| compound | symmetry | system | theory | remark | result | measured |
|---|---|---|---|---|---|---|
| TaMoSe4 | Cm | -1% biaxial strain in the (100) plane | PBE+D3(BJ) | - | DOS near EF (about ±0.2 eV) 0.543 states/eV per atom; energy relative to the unstrained structure 2.908 meV per atom; direction-averaged in-plane stress σip (positive for tension) -2.197 GPa | - |
| orthorhombic HfO₈Sn₃ | Pmmm, no. 47 | - | GGA-PBEsol | - | mh* (harmonic average over directions) 1.525 m_0 | - |
| monoclinic CO₆Si₂ | C2, no. 5 | - | LDA | - | computed energy gap 6.19 eV | - |
| orthorhombic CoMg₃O₈Si₂ | Imma, no. 74 | - | PBE+U | - | unit cell dimension a 5.792 Å; unit cell dimension b 11.54 Å; cell parameter along the c axis 8.340 Å | - |
| cubic perovskite O₃SrTi | - | - | GGA-PBEsol | doubtful | lowest Γ-point phonon frequency excluding acoustic modes (imaginary reported as negative) -79.05 1/cm | - |
| Mg3ZnO4 | Pm-3m | -0.5% uniaxial strain along [110] | rigid-ion Morse (force field) | - | mean atomic volume 9.4 Å^3/atom | - |
| ZnV2O6 | C2/m | - | BLYP | - | mean atomic volume 13.8 Å^3/atom | ZnV2O6 (C2): volume = 11.07 Å³/atom (diffraction) |
| SbTaH8 | Pmmm | - | PBE+D3(BJ) | - | mean atomic volume 9.0 Å^3/atom | - |
| C14 Laves phase Fe₂Ti | - | -2% biaxial strain in the (11-20) plane | EAM (force field) | - | mean atomic volume 13.0 Å^3/atom | unstrained Fe2Ti (P63/mmc): volume = 12.89 Å³/atom (diffraction) |
| NaHS | P21/m | - | GGA-PBEsol | without LO-TO splitting | maximum zone-center phonon frequency (no LO-TO splitting) 2500 1/cm | - |
| L12 FePt₃ | Pm3̄m, no. 221 | - | WC | not the ground state | DOS near EF (about ±0.2 eV) 1.082 states/eV per atom; avg. Fermi velocity vF 3.232 10⁵ m/s; spin polarisation in the vicinity of the Fermi level -36.88 %; largest on-site spin moment 3.288 μB | ordered moment = 3.3 μB (for Fe, neutron diffraction) |
| Nb2O5 | I4/mmm | - | r²SCAN | - | formation energy per atom -2.72 eV per atom | Nb2O5 (phase not stated): formation enthalpy = -1905 kJ/mol (298 K) |
| Cu2CdTiTe4 | I-42m | - | PET-OMat-S (machine-learned potential) | - | mean atomic volume 29.5 Å^3/atom | - |
| rock-salt CdTe | - | - | GGA-PBE | - | volumetric mass density 6.937 g/cc; avg. NN distance rNN 3.063 Å; unit cell dimension a 6.125 Å; min. NN distance for Cd 3.063 Å | CdTe (cubic, F-43m): density = 5.86 g/cm³ |
| rhombohedral Al₂S₃ | R3̄c, no. 167 | - | PBEsol+D3(BJ) | - | computed minimum direct band gap 2.643 eV | Al2S3 (P61): band gap = 4.1 eV |
| cubic LaFeO3 | Pm-3m | at 2 GPa | revPBE | - | magnetic moment 0.63 μB/atom | LaFeO3 (orthorhombic perovskite, Pnma) at ambient pressure: saturation moment per atom = 0.0088 μB (single crystal, in a saturating field, weak ferromagnetic moment of canted antiferromagnet, bulk) |
| cubic FeH₆MgSr | F4̄3m, no. 216 | - | GGA-PBE | - | mean atomic volume 9.5 Å^3/atom | - |
| CuAu-ordered Al₀.₅Ga₀.₅N | P4̄m2, no. 115 | - | LDA | - | mean atomic volume 10.6 Å^3/atom | - |
| orthorhombic IrO₈Ta₂Ti | Imm2, no. 44 | - | revTPSS | doubtful: it includes the strain energy of another functional's geometry | formation energy per atom -2.29 eV per atom | - |
| rhombohedral In₂PTe | R3̄m, no. 166 | - | SevenNet-0 (machine-learned potential) | without LO-TO splitting | maximum zone-center phonon frequency (no LO-TO splitting) 119 1/cm | - |
| monoclinic HfN₈Si₄Zr | Pm, no. 6 | - | GGA-PBEsol | - | volumetric mass density 4.791 g/cc; avg. NN distance rNN 1.778 Å; unit cell dimension a 7.784 Å; unit cell dimension b 3.058 Å; cell parameter along the c axis 7.902 Å; angle between the a and c axes of the conventional cell 114.5 ° | - |
| hexagonal C₂TaW₃ | P6₃/mmc, no. 194 | - | BLYP | - | DOS near EF (about ±0.4 eV) 0.685 states/eV per atom | - |
| tetragonal CaF₄Mg | P4/mmm, no. 123 | +1% biaxial strain in the (100) plane | GGA-PBE | - | mean atomic volume 12.3 Å^3/atom | - |
| NaNbO2 | P63/mmc | - | HSE06@PBE | - | computed minimum direct band gap 2.448 eV | - |
| S₃Se₃Sn₂Ti | - | two-dimensional (2D) nanosheet, -0.5% uniaxial strain along a shortest lattice vector | HSE | - | computed energy gap 0.84 eV | - |
| AlGa₅Se₆ | - | two-dimensional (2D) nanosheet, +1.5% biaxial strain in its plane | GGA-PBEsol | doubtful | E_vac − E_VBM 5.73 eV | - |
| SnSeTe | P-6m2 | - | PBE+D3(BJ) | - | mean atomic volume 27.3 Å^3/atom | - |
| monoclinic Ge₂Ni₃PtSi₂ | Pm, no. 6 | - | PET-OMat-S (machine-learned potential) | - | G_VRH 51.96 GPa; E_VRH 139.1 GPa | - |
| cubic Al₂Mg | Fd3̄m, no. 227 | - | MACE-MPA-0 (machine-learned potential) | - | mean atomic volume 18.8 Å^3/atom | - |
| CsCl-type LaZn | Pm3̄m, no. 221 | - | r²SCAN | - | C44 37.10 GPa; polycrystalline Poisson's ratio ν (Hill average) 0.267; longitudinal acoustic velocity (polycrystalline average) 3.651 km/s; polycrystalline shear wave velocity 2.059 km/s; θD from the mean sound velocity 228.8 K | - |
| tetragonal ordered W₀.₇₅Mo₀.₂₅O₃ | P4/mmm, no. 123 | -0.5% biaxial strain in the (001) plane | GGA-PBEsol | - | unit cell dimension a 7.568 Å; cell parameter along the c axis 3.806 Å; volumetric mass density 6.396 g/cc; avg. NN distance rNN 1.893 Å; minimum first-shell coordination distance d_min of W 1.892 Å; longest center-to-vertex distance in the W coordination polyhedron 1.903 Å | - |
| scotlandite (O₃PbS) | - | +2% uniaxial strain along [001] | GGA-PBEsol | - | mean atomic volume 14.6 Å^3/atom | unstrained O3PbS (P21/m): volume = 14.77 Å³/atom (diffraction) |